Simulation summary

Task: estimate the GGA-PBEsol result for Co2SiO4 (Fd-3m).
Answer: heat of formation -1.62 eV per atom
Measurements on Co2SiO4 (orthorhombic, Pnma) find a formation enthalpy of -1411 kJ/mol.

Task: estimate the GGA-PBEsol result for Ta5Nb (P2/m).
Answer: a 2.835 Å, lattice parameter b 4.641 Å, cell parameter along the c axis 8.046 Å, density 15.65 g/cm3, mean distance to the closest neighbouring atom 2.831 Å and conventional unit cell angle β 90.04 °

Task: estimate the r²SCAN result for the (110) surface of TiSnS4 (Imma) (7.5 Å film).
Answer: theoretical Eg 0.84 eV

Task: estimate the PET-MAD-S 1.6 (machine-learned potential) result for cadmium telluride.
Answer: mean atomic volume 35.2 A^3/atom
Measurements on CdTe (F-43m) find a volume of 34.01 Å³/atom (diffraction).

Q: What does r²SCAN give for a neutral Ti vacancy in HfTiO4 (Pc) (24-atom cell, from the pure elements) (remark: doubtful: it includes the strain energy of another functional's geometry)?
A: The defect formation energy is 16.18 eV.

Q: What does GGA-PBEsol give for Pt5Rh3 (I4/mmm) (under -0.5% of biaxial strain in the (001) plane)?
A: The N(E) within ~0.4 eV of EF is 1.564 states/eV per atom.

Q: What does r²SCAN+D4 give for a sheet of In2SeS (R3m) (3 layers)?
A: The cleavage energy is 0.21 J m⁻².

Q: What does PET-OMat-S (machine-learned potential) give for Mg3Sn2PbS3Se3 (Cm)?
A: The mean atomic volume is 23.4 A^3/atom.

Task: estimate the GGA-PBE result for manganese bismuth (P63/mmc).
Answer: a 4.303 Å, cell parameter along the c axis 5.738 Å, density 9.526 g/cm3, mean distance to the closest neighbouring atom 2.869 Å and minimum nearest-neighbour distance 2.869 Å
When MnBi (P63/mmc) is measured, a = 4.3, c = 6.112 Å (NiAs type) and the density is 8.8 g/cm³ (hexagonal).

Task: estimate the PET-OMAD-S (machine-learned potential) result for Al4As3Sb (Pmm2).
Answer: heat of formation -0.34 eV per atom

Q: What does GGA-PBE give for CaZnCd2O4 (P-42m)?
A: The mean atomic volume is 15.8 A^3/atom.

Q: What does GGA-PBEsol give for a (110) film of TiFe (about 8 Å thick, with Co for the outermost Fe)?
A: The workfunction is 4.43 eV.

Task: estimate the GGA-PBEsol result for a neutral Cu vacancy in IrCuAl4 (I422) (24-atom cell, from the pure elements).
Answer: defect formation energy 1.12 eV

Q: What does DFT-LDA give for a neutral F interstitial in wurtzite BeO (P63mc) (36-atom cell, Be-rich) (remark: doubtful: it includes the strain energy of another functional's geometry)?
A: The defect formation energy is 3.41 eV.

Q: What does HSE give for a sheet of TeCrO6 (Pm) (1 layer)?
A: The theoretical Eg is 2.62 eV.

Q: What does GGA-PBE give for the (010) surface of Zr6CN5 (Cmmm) (13.7 Å film) (remark: doubtful: it includes the strain energy of another functional's geometry)?
A: The γ_surf is 1.30 J m⁻².